DFT results

monoclinic CoNi2Cu3Sn2 intermetallic (space group #6), [100] axis strained uniaxially by -1.5% by LDA -> atomic volume 12.6 Å3/atom
rhombohedral AgNbP2 (silver niobium phosphide) (space group #166) by PET-OMat-S (machine-learned potential) -> atomic volume 17.1 Å3/atom
rhombohedral CdCl2 (cadmium chloride) (space group #166), keeping the CdBr2 lattice by PBE+D3(BJ) -> bulk modulus B 6 GPa
cubic Mg3CdTe4 (magnesium cadmium telluride) (space group #215), +1.12% shear deformation between [001] and [110] by PBE -> E_strain 0.237 meV/atom, shearing stress 0.197 GPa
monoclinic Cu3In2AlO6 (copper indium aluminum oxide) (space group #12), [001] axis strained uniaxially by +4.5% by PBE -> theoretical minimum vertical band gap 1.107 eV
tetragonal BaCrSb2 (barium chromium antimonide) (space group #139) by PET-OMat-S (machine-learned potential) (remark: not the ground state) -> bulk modulus B 35 GPa
tetragonal MgZnO2 (magnesium zinc oxide) (space group #115), +4.5% shear deformation between [100] and [001] by HSE06@PBE -> theoretical electronic band gap 3.53 eV [observed: Mg0.5Zn0.5O (alloy): band gap 4.5 eV (film)]
cubic PbTiO3 (space group Pm-3m), on the lattice of BaTiO3 by PBEsol -> polycrystalline Poisson's ratio ν (Hill average) 0.265, polycrystalline longitudinal sound velocity 5.781 km s⁻¹, S-wave velocity of the polycrystalline material 3.268 km s⁻¹, Debye temperature from elastic wave velocities 464.4 K [observed: unstrained PbTiO3 (perovskite, P4mm): Poisson's ratio 0.2 (ceramic, approximate); unstrained PbTiO3 (P4mm): Debye temperature 337 K (polycrystal, calorimetric, specific heat)]